First-principles data

formula; symmetry; case; method; theoretical minimum vertical band gap [eV]; measured
yttrium silver sulfide (YAgS2); P2_12_12_1; -; HSE06; 2.563; -
barium zirconium lead oxide (Ba4Zr3PbO12); Im-3m; +1.6% axial strain in the [111] direction; r2SCAN+rVV10; 2.869; -
Na2SiGeH6; Pm; -; PBEsol; 2.142; -
SrTa2S5O; Cm; +1% uniaxial strain along [001]; PBEsol; 1.243; -
BeZn3SeTe3; Cm; -; DD-PBE0; 1.939; -
pseudowollastonite-type SrSiO3; -; (001) plane strained biaxially by +1.2%; r2SCAN+D3(BJ); 5.329; -
tin bromide (SnBr2); C2/m; -; HISS; 2.996; SnBr2 (Pnma): band gap 3.4 eV (powder, 300 K, diffuse reflectance)
scandium indium yttrium nitride (Sc2InYN4); P4mm; -; ωB97X; 6.162; -
Cd3Hg2Se3Te2; Cm; -; HISS+SOC; 0.679; -
magnesium cadmium zinc oxide (MgCdZn2O4); R3m; -; HSE06; 2.009; -
sodium indium gallium selenide (Na2InGaSe4); I-4; at 0.5 GPa; PBE0-1/3; 3.856; -
La5NaS8; I-4; -; B1WC; 2.902; -